First-principles data

r2SCAN+D3(BJ) gives OsSrK$_2$O$_6$ (space group No. 225) (remark: without LO-TO splitting) a top optical phonon of 873 cm⁻¹. DFT (PBEsol) predicts that NiCo2Cd3 (space group P4/mmm) has a lowest optical phonon at the zone centre (negative if imaginary) of 101.4 cm⁻¹. DFT (r2SCAN) gives Al7P6Sb (space group R3m) a density of 2.717 g/cm³, a mean distance to the nearest neighbour of 2.387 Å, a lattice constant a of 3.939 Å, a lattice constant c of 67.77 Å and a mean distance from the Al site to its 4 nearest neighbours of 2.417 Å. DFT (r2SCAN) gives calcium metatantalate (CaTa$_2$O$_6$) (space group No. 12) a volume of 13.8 Å³ per atom. Measurements on CaTa2O6 (Pnma) find a volume of 12.41 Å³/atom (diffraction). HSE03 predicts that Ti$_2$CaN$_3$ (space group No. 71) has a calculated band gap of 0.00 eV. DFT (PBEsol) predicts that VTa$_2$CN$_2$ (space group No. 40) has a lowest optical phonon at the zone centre (negative if imaginary) of 131.3 cm⁻¹, an electron-phonon coupling constant λ of 0.351 and an electrons' mean free path at 300 K of 7.022 nm. PBEsol+D3(BJ) gives Mg$_2$RbCsAs$_2$ (space group No. 99) (in the CsRbMg$_2$P$_2$ lattice) a calculated smallest direct gap of 1.315 eV. DFT (PBEsol) gives BaRh2Zn (space group R-3m) a lowest optical phonon at the zone centre (negative if imaginary) of 42.99 cm⁻¹. HSEsol gives YAu2Ge2 (space group I4/mmm) (at 9 GPa) a density of states within about 0.2 eV of the Fermi level of 0.162 states/eV per atom. DFT (PBEsol) gives trigonal BaSi2 (space group P-3m1) (-0.75% biaxial strain in the (10-10) plane) (remark: without LO-TO splitting) a top optical phonon of 425 cm⁻¹. In the lab, BaSi2 (orthorhombic, Pnma) shows a highest zone-centre phonon of 486 cm⁻¹ (film, Raman microscopy). DFT (PBEsol) predicts that AgCuSn (space group I4/mmm) has a lattice constant a of 4.123 Å, a lattice constant c of 12.59 Å, a density of 9.002 g/cm³ and a mean distance to the nearest neighbour of 2.690 Å. r2SCAN+D3(BJ) predicts that 1T-HfSe2 (space group P-3m1) (at 1 GPa) has a change in volume of -2.943 %.